When Cd3ZnTe2Se2 (Pm) (-1.5% biaxial strain parallel to (001)) is calculated with PBE+D4, the harmonic average of the effective mass of holes over crystal directions is 0.162 m₀.
In the lab, Li2MgPb (Fm-3m) shows a volume of 19.49 Å³/atom (diffraction). We ran WC on Li2MgPb (P63/mmc) and found that its volume per atom is 23 Å³/atom.
We ran AM05 on rock-salt titanium nitride (+1.5% biaxial strain parallel to (001)) and found that its lowest Γ-point phonon frequency excluding acoustic modes (imaginary reported as negative) is 487.8 cm^-1.
We ran r²SCAN+D3(BJ) on YGa4N5 (C2/m) and found that its formation energy is -0.6 eV atom⁻¹.
We ran PET-OMat-S (machine-learned potential) on ZrNbCu2 (Amm2) (remark: without LO-TO splitting) and found that its top zone-centre optical mode is 245 cm^-1.
We ran AM05 on Li2TaNbO6 (C2) and found that its electron effective mass m* is 1.50 m₀.
When PbCdI4 (P3m1) is calculated with DFT-LDA, the bulk modulus B_0 is 18 GPa.
When HfTi3O8 (C2/m) ([001] axis strained uniaxially by -0.75%) is calculated with GFN1-xTB (tight binding), the harmonic average of the effective mass of holes over crystal directions is 0.802 m₀, the strain energy per atom is 0.220 meV per atom and the uniaxial stress (tension positive) is -0.944 GPa.
When TiWGe (P-62m) is calculated with PET-OMat-S (machine-learned potential) (remark: without LO-TO splitting), the top zone-centre optical mode is 302 cm^-1.
We ran PET-MAD-S 1.6+D3(BJ) (machine-learned potential) on Cd3Hg2S3Se2 (R3m) and found that its formation energy is -0.6 eV atom⁻¹.
We ran DFT (PBEsol) on Hg4S2SeTe (P3m1) (P3m1 order with 40% unlike pairs) and found that its volume per atom is 29 Å³/atom.
We ran HSE06@PBE on MgCdSSe (P3m1) (+2.4% (10-10) biaxial strain, out-of-plane dimension fixed) and found that its calculated minimum direct band gap is 1.973 eV.
When TiCrCo2B2 (P-62m) is calculated with DFT (PBE), the formation energy is -0.5 eV atom⁻¹.
When BaSrPt10 (P6/mmm) is calculated with DFT-LDA, the calculated energy gap is 0.0 eV.
We ran DFT (PBEsol) on ZrSiN2O (Cc) and found that its bulk modulus B_0 is 130 GPa.
When TiMoN2 (P-3m1) (in the unit cell of WMoN2) is calculated with DFT (PBEsol), the DOS within ~0.2 eV of E_F is 0.250 states/eV per atom and the ⟨v_F⟩ is 3.675 10⁵ m/s.
We ran SevenNet-0 (machine-learned potential) on LuIn2Ga (P4/mmm) (+1.6% uniaxial strain along [100]) and found that its volume per atom is 23 Å³/atom.
We ran r²SCAN+D3(BJ) on AlB3As4 (Imm2) and found that its largest As–ligand distance in the first coordination shell is 2.144 Å.
We ran PET-OMat-S (machine-learned potential) on VCoSi2 (P4/mmm) and found that its lowest Γ-point phonon frequency excluding acoustic modes (imaginary reported as negative) is 134.5 cm^-1.
We ran DFT (PBEsol) on RuNi3Si4 (Pm) (remark: doubtful: it includes the strain energy of another functional's geometry) and found that its formation energy is -0.6 eV atom⁻¹.
When HZO (HfZrO4) (P21/m) is calculated with DFT-LDA, the calculated minimum direct band gap is 4.425 eV.
We ran LDA+SOC on an isolated sheet of gallium antimonide (GaSb) and found that its vacuum work function is 4.5 eV.
We ran DFT (PBE) on magnesite (magnesium carbonate) (R-3c) (+3% (11-20) biaxial strain, out-of-plane dimension fixed) (remark: doubtful) and found that its harmonic average of the effective mass of holes over crystal directions is 3.230 m₀.
We ran MACE-MPA-0 (machine-learned potential) on ScIn3O6 (R3) (+1.6% (0001) biaxial strain, out-of-plane dimension fixed) and found that its strain energy per atom is 7.985 meV per atom and its mean in-plane stress σ_∥ (positive = tensile) is 5.977 GPa.
When NbSiO4 (P2) is calculated with DFT (PBEsol), the formation energy is -2.5 eV atom⁻¹.
We ran PW91 on TiWCN (R3m) and found that its bulk modulus B_0 is 296 GPa.
When L10 NiFe (P4/mmm) (+3% uniaxial strain along [001]) is calculated with DFT (PBEsol) (remark: without LO-TO splitting), the top zone-centre optical mode is 284 cm^-1.
When GeTiO4 (P63mc) is calculated with DFT (r2SCAN), the crystallographic density D_x is 2.265 g/cc, the mean nearest-neighbour distance is 1.743 Å, the unit cell dimension a is 5.764 Å, the cell parameter along the c axis is 9.400 Å and the ⟨d_NN⟩ (Ti site, 4-fold coordination) is 1.796 Å.
When a sheet of SnI2 (on the lattice of PbI2) is calculated with SCAN, the E_vac − E_CBM is 3.9 eV.
We ran PET-MAD-S 1.6 (machine-learned potential) on Zr2Ir (I4/mcm) (+0.5% biaxial strain parallel to (001)) and found that its volume per atom is 20 Å³/atom.
We ran DFT (PBE) on SrAl6HfO12 (C2) (+0.75% biaxial strain parallel to (001)) and found that its unit cell dimension a is 10.44 Å, its unit cell dimension b is 9.201 Å, its cell parameter along the c axis is 5.896 Å, its crystallographic density D_x is 3.994 g/cc, its mean nearest-neighbour distance is 1.813 Å and its shortest bond length from O to its first coordination sphere is 1.705 Å.
When HfSiC2 (P63mc) is calculated with optB88-vdW, the harmonic average of the effective mass of holes over crystal directions is 0.407 m₀.